Calculated properties

K2FrF3 [P-3m1] ([0001] axis strained by +2.4%, remaining dimensions unchanged) was studied in DD-RSH-CAM (remark: doubtful: the differences between the cells may be largely numerical noise or rounding), where its calculated energy band gap equals 10.8 eV. Within optB86b-vdW, Co2YGeAs [Fmm2] is found to have an electronic density of states near the Fermi level (within about 0.4 eV) of 0.654 states/eV per atom, a near-E_F spin polarization of 9.14 % and a largest on-site spin moment of 0.620 μ_B. Within DFT (PBEsol), Mg2CaSe3 [Immm] is found to have an E_f of -1.5 eV atom⁻¹. PtTe [P63/mmc] was studied in r²SCAN-L, where its average volume per atom equals 22 Å³/atom. Experimentally, it has a volume of 19.93 Å³/atom (diffraction). Within HSE06 hybrid DFT, Ti6RuTe2 [P-62m] (remark: doubtful: it includes the strain energy of another functional's geometry) is found to have an E_f of -0.5 eV atom⁻¹. hexagonal boron nitride (uniaxial strain ∥ [1-100]: +2.4%) was studied in G0W0+BSE, where its binding energy E_bind of the lowest momentum-direct exciton equals 0.778 eV, its E_X (lowest bright state) equals 6.016 eV and its index of refraction n at a wavelength of 589 nm accounting for electron-hole attraction equals 2.080. In the lab, unstrained BN (3-coordinated, P63/mmc) shows a refractive index of 1.952 (at 589 nm, mean over crystal directions). In the lab, unstrained BN (hBN, P63/mmc) shows an exciton binding energy of 149 meV (single crystal, optical absorption and cathodoluminescence). PtPdMg2H8 [C2/m] was studied in PET-MAD-S 1.6 (machine-learned potential), where its lowest optical-branch frequency at the BZ center (negative for an imaginary mode) equals 68.21 cm^-1. Zn3SSeTe [Imm2] was studied in DFT (PBEsol), where its v_t (polycrystal) equals 2.319 km s⁻¹ and its Debye temperature derived from elastic moduli equals 271.4 K.